Computed values

At the r2SCAN+rVV10 level, h-BN (P63/mmc) (+1.2% biaxial strain in the (0001) plane) (remark: doubtful: two programs disagree under rev-vdW-DF2) shows a κ_l,avg (300 K) of 415.7 W m⁻¹ K⁻¹, a 300 K lattice thermal conductivity (LTC) transverse to the c axis of 617.9 W m⁻¹ K⁻¹, a κ_ph ∥ c at 300 K of 11.19 W m⁻¹ K⁻¹ and a Tr(κ_L)/3 at 300 K with zero isotopic mass variance of 481.9 W m⁻¹ K⁻¹. As measured, unstrained BN (P63/mmc) has a thermal conductivity of 4.8 W/(m K) (along c, 295 K, time-domain thermoreflectance). As measured, unstrained BN (hexagonal, P63/mmc) has a thermal conductivity of 0.19 W/(cm K) (ceramic, 323 K, hot-pressed, parallel to pressing direction) and a thermal conductivity of 585 W/(m K) (in the basal plane, bulk, boron-10 isotopically enriched).

At the PET-OMAD-S (machine-learned potential) level, Sr2STe (R-3m) shows a κ_l,avg (300 K) of 3.907 W m⁻¹ K⁻¹, a 300 K lattice thermal conductivity (LTC) transverse to the c axis of 3.590 W m⁻¹ K⁻¹, a κ_ph ∥ c at 300 K of 4.541 W m⁻¹ K⁻¹ and a Tr(κ_L)/3 at 300 K with zero isotopic mass variance of 3.963 W m⁻¹ K⁻¹.

According to PET-OMat-S (machine-learned potential), wurtzite-derived Mg2SbN3 has a κ_l,avg (300 K) of 35.08 W m⁻¹ K⁻¹ and a Tr(κ_L)/3 at 300 K with zero isotopic mass variance of 36.35 W m⁻¹ K⁻¹.

At the GGA-PBEsol level, CuPN2 (I-42d) (+2.25% uniaxial strain along [110]) (remark: doubtful: two programs disagree under PBEsol) shows a κ_l,avg (300 K) of 11.22 W m⁻¹ K⁻¹, a 300 K lattice thermal conductivity (LTC) transverse to the c axis of 10.64 W m⁻¹ K⁻¹ and a Tr(κ_L)/3 at 300 K with zero isotopic mass variance of 11.26 W m⁻¹ K⁻¹.